Computed values

According to DFT (r2SCAN), 10H-silicon carbide in P3m1, trigonal (+1.2% uniaxial strain along [1-100]) has a cell length a of 3.103 Å, a cell length c of 25.16 Å, a ρ of 3.196 g/cm³, a mean nearest-neighbor separation of 1.888 Å, a min. Si–1NN distance of 1.887 Å and a d_max from Si to its first coordination shell of 1.899 Å. Experiment gives unstrained SiC (10H, P3m1) a = 3.08, c = 25.18 Å. Experiment gives unstrained SiC (6H, P63mc) a density of 3210 kg/m³ (300 K).
At the DFT (PBEsol) level, CaLaSn₆ in P4/mmm, tetragonal shows a cell length a of 4.716 Å, a cell length c of 9.394 Å, a ρ of 7.084 g/cm³, a mean nearest-neighbor separation of 3.307 Å, a min. Ca–1NN distance of 3.298 Å and a d_max from Ca to its first coordination shell of 3.335 Å.
According to DFT (PBE), NiCuZn₂ in Pmmm, orthorhombic (+2.4% biaxial strain in the (010) plane) has a cell length a of 2.763 Å, a lattice parameter b of 3.283 Å, a cell length c of 5.564 Å, a ρ of 8.325 g/cm³, a mean nearest-neighbor separation of 2.545 Å and a min. Cu–1NN distance of 2.582 Å.
According to DFT (PBE), fcc nickel has a cell length a of 3.516 Å, a ρ of 8.965 g/cm³, a mean nearest-neighbor separation of 2.487 Å, a min. Ni–1NN distance of 2.487 Å and a d_max from Ni to its first coordination shell of 2.487 Å. Experimentally, Ni (Fm-3m) has a = 3.524 Å (face-centered cubic, 300 K) and a density of 8.91 g/cm³ (300 K, bulk).
According to rev-vdW-DF2, Sn4S3Se in Imm2 has a cell length a of 4.134 Å, a lattice parameter b of 8.290 Å, a cell length c of 11.58 Å, a ρ of 5.441 g/cm³, a mean nearest-neighbor separation of 2.638 Å and a min. S–1NN distance of 2.604 Å.
At the DFT (PBE) level, In2Ga3AlN6 in Cm (-1.2% biaxial strain in the (100) plane) shows a cell length a of 12.39 Å, a lattice parameter b of 3.269 Å, a cell length c of 7.771 Å, a ρ of 5.997 g/cm³, a mean nearest-neighbor separation of 1.971 Å and a min. N–1NN distance of 1.911 Å.
At the rev-vdW-DF2 level, MgCdSn₂O₄ in P4mm, tetragonal shows a cell length a of 3.916 Å, a cell length c of 9.214 Å, a ρ of 5.148 g/cm³ and a mean nearest-neighbor separation of 2.145 Å.
At the DFT (PBE) level, Ti₃V₃C₂N₄ in C2/m, monoclinic (-2.4% biaxial strain in the (001) plane) shows a cell length a of 9.666 Å, a lattice parameter b of 2.904 Å, a cell length c of 8.424 Å, a ρ of 5.777 g/cm³, a mean nearest-neighbor separation of 2.032 Å and a min. Ti–1NN distance of 2.062 Å.
At the DFT (PBEsol) level, A-lanthana (+3% biaxial strain in the (0001) plane) shows a cell length a of 4.022 Å, a cell length c of 5.797 Å, a ρ of 6.663 g/cm³, a mean nearest-neighbor separation of 2.439 Å, a min. La–1NN distance of 2.370 Å and a d_max from La to its first coordination shell of 2.717 Å. Experimentally, unstrained La2O3 (P-3m1) has a density of 6.58 g/cm³. Experimentally, unstrained La2O3 (hexagonal, P-3m1) has a = 3.937, c = 6.13 Å.
At the DFT (PBEsol) level, Nb4AlC3 in P63/mmc (at 4 GPa) shows a cell length a of 3.104 Å, a cell length c of 23.96 Å, a ρ of 7.218 g/cm³, a mean nearest-neighbor separation of 2.256 Å, a min. Al–1NN distance of 2.851 Å and a d_max from Al to its first coordination shell of 3.104 Å. As measured, Nb4AlC3 (P63/mmc) at ambient pressure has a = 3.13, c = 24.121 Å (powder, X-ray diffraction) and a density of 6.97 g/cm³ (ceramic).
According to DFT (r2SCAN), Ag₃In in P3̄m1, trigonal (-2.4% biaxial strain in the (0001) plane) has a cell length a of 2.955 Å, a cell length c of 9.712 Å, a ρ of 9.913 g/cm³, a mean nearest-neighbor separation of 2.906 Å, a min. In–1NN distance of 2.955 Å and a d_max from In to its first coordination shell of 3.046 Å.
At the DFT (LDA) level, YLiS₂O₈ in Amm2, orthorhombic (at 5 GPa) shows a cell length a of 6.453 Å, a lattice parameter b of 6.589 Å, a cell length c of 5.989 Å, a ρ of 3.756 g/cm³, a mean nearest-neighbor separation of 1.579 Å and a min. O–1NN distance of 1.449 Å.
At the PBE+D3(BJ) level, Rb₂Na₂OBr₂ in I4/mmm, tetragonal shows a cell length a of 5.547 Å, a cell length c of 14.30 Å, a ρ of 2.964 g/cm³ and a mean nearest-neighbor separation of 2.518 Å.
At the DFT (PBE) level, Tb₆Co₂In in Immm, orthorhombic shows a cell length a of 9.376 Å, a lattice parameter b of 9.729 Å and a cell length c of 10.01 Å.
At the DFT (PBE) level, ReMoO₅ in Cc, monoclinic (+1% biaxial strain in the (100) plane) shows a cell length a of 12.69 Å, a lattice parameter b of 4.916 Å, a cell length c of 5.512 Å, a ρ of 7.138 g/cm³, a mean nearest-neighbor separation of 1.899 Å and a min. Re–1NN distance of 1.861 Å.
According to DFT (PBEsol), VNiCu in Imm2, orthorhombic (+3% uniaxial strain along [001]) has a cell length a of 2.514 Å, a lattice parameter b of 3.549 Å, a cell length c of 7.745 Å, a ρ of 8.323 g/cm³, a mean nearest-neighbor separation of 2.514 Å and a min. Ni–1NN distance of 2.513 Å.